DFT results

Compound  Symmetry  Case  measured  Theory  Remark  Maximum zone-center phonon frequency (no LO-TO splitting) [cm⁻¹]
Hf3NbO8  Pmm2  -  -  SevenNet-0 (machine-learned potential)  without LO-TO splitting  617
TiIrO₄ (titanium iridium oxide)  Cmmm  -  -  MACE-MPA-0 (machine-learned potential)  without LO-TO splitting  664
GaAlP₂ (gallium aluminum phosphide)  P-4m2  +0.5% biaxial strain in the (001) plane  -  DFT-PBE  without LO-TO splitting  421
SbGaAs₂  P3m1  -  -  PBE+D3(BJ)  without LO-TO splitting  270
rock-salt AlAs  Fm-3m  -  AlAs (zinc blende, F-43m): highest zone-centre phonon 363 cm⁻¹ (Raman)  MACE-MPA-0 (machine-learned potential)  without LO-TO splitting  174
RuCo4Si10  C2/m  -  -  PET-OMat-S (machine-learned potential)  without LO-TO splitting  416
Zn₂TeSe  P-4m2  -  -  DFT-PBE  without LO-TO splitting  182
delta-TiN  -  at 12 GPa  -  DFT-PBEsol  without LO-TO splitting  579
fluorite-type CoSi2  Fm-3m  +0.8% biaxial strain in the (110) plane  -  GFN1-xTB (tight binding)  without LO-TO splitting  333
CdHgSe2  P-4m2  -4.5% biaxial strain in the (001) plane  -  DFT (LDA)  without LO-TO splitting  194
Nb₇WCN₅  Amm2  -  -  SevenNet-l3i5 (machine-learned potential)  without LO-TO splitting  572
LaYO₃ (lanthanum yttrium oxide)  P3m1  +3% biaxial strain in the (0001) plane, other dimensions held  -  DFT-PBEsol  without LO-TO splitting  480
ZrTiTa₄Si₁₂ (zirconium titanium tantalum silicide)  P2  -  -  PET-MAD-S 1.6 (machine-learned potential)  without LO-TO splitting  391
SrCu₂O₃ (strontium copper oxide)  Cmmm  -  -  DFT-PBEsol  without LO-TO splitting  609
AgAsO3  R3m  -  -  SevenNet-l3i5 (machine-learned potential)  without LO-TO splitting  839
CuSe (copper selenide)  P4/nmm  +0.8% uniaxial strain along [110]  unstrained CuSe (hexagonal CuSe, P63/mmc): highest zone-centre phonon 262 cm⁻¹ (powder, micro-Raman spectroscopy)  r²SCAN+rVV10  without LO-TO splitting  238